GeSi13 (space group R3), Al replacing Si (site 2 of 5), substituted fraction x = 1/39 / GFN1-xTB (tight binding) / theoretical largest energy gap near the Fermi level 0.290 eV / theoretical E_gap (HOMO-LUMO) 0.000 eV
NaAlP2Se6, neutral Al vacancy in a sheet, 40-atom cell / HISS / theoretical largest energy gap near the Fermi level 2.475 eV / net spin magnetic moment per cell 3 μB / largest on-site spin moment 0.274 μB
Al2V2O7 (space group C2/c), neutral V vacancy, 44-atom cell / mTASK / theoretical largest energy gap near the Fermi level 1.039 eV / theoretical E_gap (HOMO-LUMO) 0.000 eV
AlGa3P4 (space group P-1), neutral Al monovacancy, cell size N_atoms = 32 / B3PW91 (remark: doubtful: a missing or small moment may come from starting with too little spin, or none) / theoretical largest energy gap near the Fermi level 0.337 eV / theoretical E_gap (HOMO-LUMO) 0.000 eV / net spin magnetic moment per cell 0.000 μB / largest on-site spin moment 0.000 μB
Sb2S2Se (space group C2/m) / HSE06+D3(BJ) / theoretical largest energy gap near the Fermi level 1.208 eV / theoretical E_gap (HOMO-LUMO) 1.208 eV [observed: Sb2S2Se (alloy, Pnma): band gap = 1.42 eV (film, optical transmission)]
RbPt2Se3 (space group R-3m) / DSH / theoretical largest energy gap near the Fermi level 1.974 eV / theoretical E_gap (HOMO-LUMO) 1.974 eV
alpha-MoO3 (space group Pnma), Zr replacing Mo, doped with 12.5% zirconium / HSE12 (remark: doubtful) / theoretical largest energy gap near the Fermi level 1.902 eV [observed: undoped MoO3 (orthorhombic alpha-MoO3, Pnma): band gap = 3.2 eV]
Mg2ZnO3 (space group Cmmm), neutral O vacancy (site 2 of 4), 48-atom cell / GW (G0W0 from r2SCAN) / theoretical largest energy gap near the Fermi level 3.899 eV / theoretical E_gap (HOMO-LUMO) 3.899 eV
Cd2OS (space group Cmc21), neutral Cd vacancy (4-fold site), 32-atom cell / HSE06 (remark: doubtful: the run may have ended in a false, metastable or unconverged electronic or spin state) / theoretical largest energy gap near the Fermi level 1.161 eV / theoretical E_gap (HOMO-LUMO) 0.000 eV
KICl2 (space group R-3m), neutral I interstitial, cell size N_atoms = 28 / HSE06 / theoretical largest energy gap near the Fermi level 1.407 eV / theoretical E_gap (HOMO-LUMO) 1.407 eV / net spin magnetic moment per cell 1 μB / largest on-site spin moment 0.521 μB
ZnGa2S2Te2 (space group P1) / PBEsol0 / theoretical largest energy gap near the Fermi level 2.982 eV / theoretical E_gap (HOMO-LUMO) 2.982 eV
Cd4SSe3 (space group Pm), neutral Se monovacancy (site 2 of 6), cell size N_atoms = 32 / HSE12 / theoretical largest energy gap near the Fermi level 2.074 eV / theoretical E_gap (HOMO-LUMO) 2.074 eV
Zn2Pb3S2Te3 (space group Cm), neutral Te monovacancy (site 2 of 3), cell size N_atoms = 30 / PBEsol / theoretical largest energy gap near the Fermi level 0.327 eV / theoretical E_gap (HOMO-LUMO) 0.327 eV
AlGa5P6 (space group Pmm2), Se replacing P (site 1 of 4), substituted fraction x = 1/12 / LDA / theoretical largest energy gap near the Fermi level 1.076 eV / theoretical E_gap (HOMO-LUMO) 0.000 eV
Sr5As3H (space group P6_3/mcm), P replacing As, substituted fraction x = 1/12 / GW (G0W0 from r2SCAN) / theoretical largest energy gap near the Fermi level 1.564 eV / theoretical E_gap (HOMO-LUMO) 1.564 eV
SnPdSe4, neutral Se-on-Sn antisite defect in a sheet, cell size N_atoms = 36 / PBEsol / theoretical largest energy gap near the Fermi level 0.585 eV / theoretical E_gap (HOMO-LUMO) 0.585 eV